{"compound": "Ca2MnSe4Sn", "space_group": "No. 10", "system": "neutral V_Mn defect, periodic cell with 32 atoms", "method": "DFT-HSE06", "remark": "doubtful: the moment doesn't fit the electron count, so bands are partly filled on this k-mesh", "computed widest DOS gap near the Fermi level E_F [eV]": 1.776, "computed electronic gap between occupied and empty levels [eV]": 0.000, "total magnetic moment per cell [μB]": 13.25, "highest spin magnetic moment among all atomic sites [μB]": 4.675}
{"compound": "Br3Ca3Sb", "space_group": "No. 221", "system": "neutral Sb_Br defect, periodic cell with 28 atoms", "method": "DFT-HSE06", "remark": "doubtful", "computed widest DOS gap near the Fermi level E_F [eV]": 0.871}
{"compound": "CrN2 (chromium dinitride)", "space_group": "No. 194", "system": "Nb_Cr defect, 1 of 18 replaced", "method": "revTPSS", "computed widest DOS gap near the Fermi level E_F [eV]": 0.523, "computed electronic gap between occupied and empty levels [eV]": 0.000}
{"compound": "Mg3MnN3", "space_group": "No. 63", "method": "DD-PBE0", "computed widest DOS gap near the Fermi level E_F [eV]": 1.495, "computed electronic gap between occupied and empty levels [eV]": 1.495, "highest spin magnetic moment among all atomic sites [μB]": 1.673}
{"compound": "Cl2INa", "space_group": "No. 166", "method": "DFT-PBEsol", "computed widest DOS gap near the Fermi level E_F [eV]": 1.328, "computed electronic gap between occupied and empty levels [eV]": 1.328}
{"compound": "AgAsO3", "space_group": "R-3", "method": "r²SCAN+D3(BJ)-ATM", "computed widest DOS gap near the Fermi level E_F [eV]": 1.019, "computed electronic gap between occupied and empty levels [eV]": 1.019}
{"compound": "K3WO3F3", "space_group": "R3", "system": "Cl substituting for O, 1 in 9", "lab value": "undoped K3WO3F3 (phase not stated): band gap = 4.3 eV (single crystal, inter-band transition energy)", "method": "RS-DDH", "remark": "doubtful", "computed widest DOS gap near the Fermi level E_F [eV]": 4.989}
{"compound": "ZrO2 (zirconia)", "space_group": "No. 137", "system": "Na_Zr defect, 1 of 8 replaced", "lab value": "undoped ZrO2 (tetragonal, P42/nmc): band gap = 5.8 eV", "method": "TPSSh", "computed widest DOS gap near the Fermi level E_F [eV]": 3.760, "computed electronic gap between occupied and empty levels [eV]": 0.000, "total magnetic moment per cell [μB]": 3, "highest spin magnetic moment among all atomic sites [μB]": 0.299}
{"compound": "AsGa2In2P3", "space_group": "No. 1", "system": "Al_Ga defect (site 3 of 4), 1 of 8 replaced", "method": "HISS", "computed widest DOS gap near the Fermi level E_F [eV]": 1.651, "computed electronic gap between occupied and empty levels [eV]": 1.651}
{"compound": "AgBaLaS3", "space_group": "No. 12", "method": "DD-RSH-CAM", "computed widest DOS gap near the Fermi level E_F [eV]": 2.536, "computed electronic gap between occupied and empty levels [eV]": 2.536}
{"compound": "ZrSe2Br2", "space_group": "C2/m", "system": "neutral Se interstitial, 30-atom cell", "method": "DD-RSH-CAM", "computed widest DOS gap near the Fermi level E_F [eV]": 2.255, "computed electronic gap between occupied and empty levels [eV]": 2.255}
{"compound": "CdPb4Se2Te3", "space_group": "No. 8", "system": "S_Se defect (next to 3 Cd and 3 Pb), 1 of 6 replaced", "method": "TPSSh", "computed widest DOS gap near the Fermi level E_F [eV]": 0.966, "computed electronic gap between occupied and empty levels [eV]": 0.966}
{"compound": "Al5As6Ga", "space_group": "No. 115", "system": "Ge_Ga defect, 1 of 4 replaced", "method": "RS-DDH", "computed widest DOS gap near the Fermi level E_F [eV]": 1.068, "computed electronic gap between occupied and empty levels [eV]": 0.000}
{"compound": "NbO14TaY6", "space_group": "No. 12", "system": "neutral V_Y defect (site 3 of 3), periodic cell with 44 atoms", "method": "DFT-HSE06", "computed widest DOS gap near the Fermi level E_F [eV]": 2.188, "computed electronic gap between occupied and empty levels [eV]": 2.155, "total magnetic moment per cell [μB]": 3, "highest spin magnetic moment among all atomic sites [μB]": 0.866}
{"compound": "CdI2 (cadmium iodide)", "space_group": "No. 164", "lab value": "CdI2 (4-layer polytype, P-3m1): band gap = 3.1 eV (film, 150 nm, 295 K, optical absorption)", "method": "HSE06+D3(BJ)", "computed widest DOS gap near the Fermi level E_F [eV]": 3.202, "computed electronic gap between occupied and empty levels [eV]": 3.202}
{"compound": "GePt3Si2Ti3", "space_group": "No. 44", "system": "neutral V_Ti defect (site 2 of 2), periodic cell with 36 atoms", "method": "DFT-HSE06", "computed widest DOS gap near the Fermi level E_F [eV]": 0.581, "computed electronic gap between occupied and empty levels [eV]": 0.000, "total magnetic moment per cell [μB]": 2, "highest spin magnetic moment among all atomic sites [μB]": 0.132}
{"compound": "Sr3WO6 (tristrontium tungstate)", "space_group": "No. 148", "system": "Mo_W defect (site 1 of 2), 1 of 4 replaced", "method": "DFT-PBEsol", "computed widest DOS gap near the Fermi level E_F [eV]": 2.833, "computed electronic gap between occupied and empty levels [eV]": 2.833}
{"compound": "Mg8PSe7", "space_group": "Imma", "system": "middle pair", "method": "DFT-HSE06", "computed widest DOS gap near the Fermi level E_F [eV]": 1.648, "computed electronic gap between occupied and empty levels [eV]": 1.464, "total magnetic moment per cell [μB]": 2, "highest spin magnetic moment among all atomic sites [μB]": 0.492, "pair binding energy (negative = bound) [eV]": -0.032}
{"compound": "ordered InSe0.5S0.5", "system": "neutral V_Se defect in a sheet, periodic cell with 32 atoms", "method": "DFT-PBEsol", "computed widest DOS gap near the Fermi level E_F [eV]": 1.187, "computed electronic gap between occupied and empty levels [eV]": 1.187}
{"compound": "Cd2SSe2Zn", "space_group": "No. 156", "system": "Hg_Zn defect, 1 of 4 replaced", "method": "DFT-PBEsol", "computed widest DOS gap near the Fermi level E_F [eV]": 0.538, "computed electronic gap between occupied and empty levels [eV]": 0.538}
{"compound": "AlP3Si", "space_group": "No. 62", "method": "DFT-HSE06", "computed widest DOS gap near the Fermi level E_F [eV]": 0.873, "computed electronic gap between occupied and empty levels [eV]": 0.873}
{"compound": "AsNaSr", "space_group": "No. 216", "system": "neutral Li_i defect, periodic cell with 24 atoms", "method": "DFT-r2SCAN", "remark": "doubtful: the moment doesn't fit the electron count, so bands are partly filled on this k-mesh", "computed widest DOS gap near the Fermi level E_F [eV]": 1.276, "computed electronic gap between occupied and empty levels [eV]": 0.000}
{"compound": "Al2S3 (aluminum sulfide)", "space_group": "No. 109", "lab value": "Al2S3 (wurtzite): band gap = 4.1 eV (298 K)", "method": "DFT-HSE06", "computed widest DOS gap near the Fermi level E_F [eV]": 4.228, "computed electronic gap between occupied and empty levels [eV]": 4.228}
{"compound": "CsIO6Ti", "space_group": "No. 149", "system": "neutral Ar_i defect, periodic cell with 27 atoms", "method": "DFT-r2SCAN", "computed widest DOS gap near the Fermi level E_F [eV]": 2.488, "computed electronic gap between occupied and empty levels [eV]": 2.488}